{"compound": "T′-La-438", "system": "(100) plane strained biaxially by +2%", "method": "DFT-PBE", "lattice constant c [Å]": 26.85, "density [g/cm³]": 6.702, "mean distance to the nearest neighbour [Å]": 2.161, "shortest distance from La to its first shell of neighbours [Å]": 2.375, "longest distance from La to its first shell of neighbours [Å]": 2.692, "strain normal to the (100) plane [%]": -1.265, "experiment": "unstrained La4Ni3O8 (I4/mmm): a = 3.971, c = 26.106 Å (diffraction)"}
{"compound": "hexagonal CoCu", "space_group": "P-6m2, No. 187", "system": "+1% [11-20] uniaxial strain", "method": "DFT-PBEsol", "lattice constant c [Å]": 4.177, "density [g/cm³]": 9.238, "mean distance to the nearest neighbour [Å]": 2.458, "shortest distance from Co to its first shell of neighbours [Å]": 2.458, "longest distance from Co to its first shell of neighbours [Å]": 2.532, "mean transverse strain [%]": -0.327}
{"compound": "tetragonal In4S", "space_group": "P-42_1c, No. 114", "method": "DFT-PBEsol", "remark": "doubtful", "lattice constant c [Å]": 6.497}
{"compound": "rhombohedral InGaPAs", "space_group": "R3m, No. 160", "system": "+0.75% [11-20] uniaxial strain", "method": "DFT-PBE", "lattice constant c [Å]": 20.25, "density [g/cm³]": 4.786, "mean distance to the nearest neighbour [Å]": 2.461, "shortest distance from In to its first shell of neighbours [Å]": 2.556, "longest distance from In to its first shell of neighbours [Å]": 2.672, "mean transverse strain [%]": -0.183}
{"compound": "hexagonal Ga3V3N8", "space_group": "P-6, No. 174", "system": "-1.6% [11-20] uniaxial strain", "method": "DFT-PBEsol", "lattice constant c [Å]": 3.142, "density [g/cm³]": 4.398, "mean distance to the nearest neighbour [Å]": 1.788, "shortest distance from V to its first shell of neighbours [Å]": 1.729, "longest distance from V to its first shell of neighbours [Å]": 1.866, "mean transverse strain [%]": 0.584}
{"compound": "tetragonal Mn2FeNi", "space_group": "P4/mmm, No. 123", "system": "(100) plane strained biaxially by -0.75%", "method": "DFT-PBEsol", "lattice constant c [Å]": 5.553, "density [g/cm³]": 8.334, "mean distance to the nearest neighbour [Å]": 2.430, "shortest distance from Ni to its first shell of neighbours [Å]": 2.460, "longest distance from Ni to its first shell of neighbours [Å]": 2.460, "strain normal to the (100) plane [%]": 1.032}
{"compound": "wurtzite cadmium(II) sulfide", "system": "(10-10) plane strained biaxially by +2%", "method": "DFT-PBEsol", "lattice constant c [Å]": 6.855, "density [g/cm³]": 4.753, "mean distance to the nearest neighbour [Å]": 2.533, "shortest distance from S to its first shell of neighbours [Å]": 2.533, "longest distance from S to its first shell of neighbours [Å]": 2.550, "strain normal to the (10-10) plane [%]": -2.248, "experiment": "unstrained CdS (P63mc): a = 4.137, c = 6.716 Å (300 K), density = 4.8 g/cm³ (Ag-activated scintillator)"}
{"compound": "orthorhombic Cu2Sb3Sn", "space_group": "Amm2, No. 38", "system": "P = 1.5 GPa", "method": "DFT (r2SCAN)", "lattice constant c [Å]": 15.84, "mean distance to the nearest neighbour [Å]": 2.673}
{"compound": "trigonal platinum ditelluride", "space_group": "P-3m1, No. 164", "system": "(10-10) plane strained biaxially by +1%", "method": "PBE+D3(BJ)", "lattice constant c [Å]": 5.152, "density [g/cm³]": 10.19, "mean distance to the nearest neighbour [Å]": 2.702, "shortest distance from Te to its first shell of neighbours [Å]": 2.702, "longest distance from Te to its first shell of neighbours [Å]": 2.713, "strain normal to the (10-10) plane [%]": -0.709, "experiment": "unstrained PtTe2 (CdI2 type, P-3m1): a = 4.01, c = 5.201 Å; unstrained PtTe2 (moncheite, P-3m1): density = 10.16 g/cm³"}
{"compound": "InAlN2", "space_group": "P3m1", "system": "+1% biaxial strain in the (10-10) plane", "method": "DFT-PBEsol", "lattice constant c [Å]": 5.503, "density [g/cm³]": 5.397, "mean distance to the nearest neighbour [Å]": 1.960, "shortest distance from N to its first shell of neighbours [Å]": 1.877, "longest distance from N to its first shell of neighbours [Å]": 2.192, "strain normal to the (10-10) plane [%]": -0.769}
{"compound": "hexagonal MnFeAs", "space_group": "P-62m, No. 189", "system": "(10-10) plane strained biaxially by +3%", "method": "DFT-PBE", "lattice constant c [Å]": 3.442, "density [g/cm³]": 7.596, "mean distance to the nearest neighbour [Å]": 2.438, "shortest distance from As to its first shell of neighbours [Å]": 2.373, "longest distance from As to its first shell of neighbours [Å]": 2.629, "strain normal to the (10-10) plane [%]": -2.722, "experiment": "unstrained MnFeAs (P-62m): a = 6.263, c = 3.544 Å (diffraction)"}
{"compound": "MgO", "space_group": "P4/mmm", "method": "rVV10", "remark": "doubtful", "lattice constant c [Å]": 3.966}